Co8RhGe8Te7 (space group P1)
functional: hybrid DFT (HSE06)
computed lowest direct bandgap: 0.34 eV

nickel tellurite (space group Pnma, no. 62)
functional: r2SCAN+U
computed lowest direct bandgap: 2.93 eV

wolframite-type ScTaO4 (space group P2/c)
functional: PBE0
computed lowest direct bandgap: 6.61 eV
density ρ: 6.91 g cm⁻³
E_hull (compound itself excluded from the hull): -70 meV per atom

Ti2PbBaO6 (space group Pmm2, no. 25)
functional: hybrid DFT (HSE06)
computed lowest direct bandgap: 3.94 eV
density ρ: 6.66 g cm⁻³

CdAsP (space group I2_12_12_1, no. 24)
functional: hybrid DFT (HSE06)
computed lowest direct bandgap: 1.79 eV
computed E_gap with SO coupling: 1.17 eV

Mg4Te3Se (space group Pmm2, no. 25)
functional: HSE06+D3
computed lowest direct bandgap: 3.04 eV
computed E_gap with SO coupling: 2.82 eV
density ρ: 3.85 g cm⁻³
E_hull (compound itself excluded from the hull): 83 meV per atom

sodium silicide (space group C2/c, no. 15)
functional: hybrid DFT (HSE06)
computed lowest direct bandgap: 1.77 eV

Ge3F8 (space group P21/c)
functional: hybrid DFT (HSE06)
computed lowest direct bandgap: 5.88 eV
computed E_gap with SO coupling: 5.87 eV

AlCa3Na3Sb4 (space group P6_3mc, no. 186)
functional: HSE06+D3
computed lowest direct bandgap: 0.85 eV
computed E_gap with SO coupling: 0.74 eV
density ρ: 3.79 g cm⁻³
E_hull (compound itself excluded from the hull): 4 meV per atom

tritin tetroxide (space group P2_1/c, no. 14)
functional: hybrid DFT (HSE06)
computed lowest direct bandgap: 2.82 eV
computed E_gap with SO coupling: 2.75 eV
density ρ: 5.91 g cm⁻³
E_hull (compound itself excluded from the hull): 14 meV per atom
expt.: Sn3O4 (P21/c): band gap = 2.61 eV (nanostructure, diffuse reflectance)

Zn8InO14B2H3 (space group C2, no. 5)
functional: r2SCANh
computed lowest direct bandgap: 3.27 eV
computed E_gap with SO coupling: 3.21 eV
density ρ: 4.19 g cm⁻³
E_hull (compound itself excluded from the hull): 135 meV per atom

Bi2OF4 (space group C2/c, no. 15)
functional: hybrid DFT (HSE06)
computed lowest direct bandgap: 5.81 eV
computed E_gap with SO coupling: 4.96 eV